Calculated properties

We ran LAK on Ba2CoMoO6 (space group Fm-3m) and found that its volume per atom is 13.5 Å³/atom. In experiments on Ba2CoMoO6 (Fm-3m), the volume is 13.22 Å³/atom (diffraction).
We ran DFT-PBE on half-Heusler YPdBi and found that its volume per atom is 25.4 Å³/atom.
When an isolated sheet of gallium aluminum telluride (GaAlTe2) is calculated with PBE0@PBE (remark: doubtful), the ionization energy is 6.26 eV.
When D03 Fe3Al (external pressure of 10 GPa) is calculated with WC (remark: doubtful: the average over energy may be far from the value at the Fermi level itself, and can even change the other way), the DOS near E_F (about ±0.2 eV) is 0.976 states/eV per atom and the spin polarisation of the electronic states near the Fermi level is -7.20 %.
When aluminum gallium oxide (AlGaO3) (space group R-3) is calculated with TPSS (remark: doubtful: it includes the strain energy of another functional's geometry), the E_form is -2.53 eV/atom.
We ran DFT-PBEsol on an isolated sheet of BN (in-plane strain: +0.8%, biaxial) and found that its calculated bandgap is 4.59 eV.
When barium tin hafnium oxide (BaSnHf2O6) (space group Pmm2) is calculated with revPBE (remark: doubtful: it includes the strain energy of another functional's geometry), the E_form is -2.70 eV/atom.
When Al3SbAs2 (space group P3m1) is calculated with DFT-PBE (remark: doubtful), the average high-frequency dielectric constant is 10.84.